Simulation summary

## LaOS (Cmce)
HSE06 results
mean atomic volume: 19.4 Å3/atom
measured: volume 19.43 Å³/atom (diffraction)